Computed values

[r²SCAN] Li2Rh3B2 (Pbam, No. 55): volume = 11 Å³/atom
[r²SCAN] HfCu (P4mm, No. 99): volume = 17 Å³/atom
[r²SCAN] Sr3Pt2Ga3 (Cmcm, No. 63): volume = 25 Å³/atom
[r2SCAN+rVV10] C8H8Cl2CuNO2 (P-1, No. 2): volume = 11 Å³/atom; vs experiment: volume 11.24 Å³/atom (296 K, diffraction)
[r²SCAN] Y2RhSi3 (P6/mmm, No. 191): volume = 19 Å³/atom
[r²SCAN] La2InSn9 (P4/mmm): volume = 28 Å³/atom
[r2SCAN+U] Ti2O3 (Cm, No. 8): volume = 11 Å³/atom; vs experiment: Ti2O3 (R-3c): volume 10.44 Å³/atom (diffraction)
[r2SCAN+rVV10] AgInGa2Br8 (P-3, No. 147): volume = 30 Å³/atom
[r2SCAN+U] Ra4Nb3VO12 (Im-3m, No. 229): volume = 14 Å³/atom
[r²SCAN] Hf10CuSb5 (I422): volume = 21 Å³/atom
[r2SCAN+rVV10] CsAuPuSe3 (Cmcm, No. 63): volume = 30 Å³/atom
[r²SCAN] La4CoCd (F-43m): volume = 29 Å³/atom
[r²SCAN] LaMgAu4Ga2 (R-3m, No. 166): volume = 20 Å³/atom
[r²SCAN] CuPS (Pnma, No. 62): volume = 17 Å³/atom
[r²SCAN] TiAuZnGa (Pmmm, No. 47): volume = 16 Å³/atom
[r²SCAN] CaFe2In3 (Cmcm, No. 63): volume = 22 Å³/atom
[r2SCAN+rVV10] Cs3Pu3SbS8 (R-3m, No. 166): volume = 31 Å³/atom
[r²SCAN] Na3Bi(BO3)(PO4) (P2_1/m, No. 11): volume = 13 Å³/atom
[r2SCAN+rVV10] Y8Ge3PSe3 (R-3m, No. 166): volume = 26 Å³/atom
[r²SCAN] CuScSnS3 (P2_1/m, No. 11): volume = 20 Å³/atom
[r²SCAN] Mg2Ni3In3 (P63/mcm): volume = 17 Å³/atom
[r2SCAN+rVV10] RbAg2TeCl8 (P-1, No. 2): volume = 27 Å³/atom
[r2SCAN+U] BaMn2AmO5 (P4/mmm, No. 123): volume = 13 Å³/atom
[r²SCAN] La2NiGa7 (I4_1md, No. 109): volume = 19 Å³/atom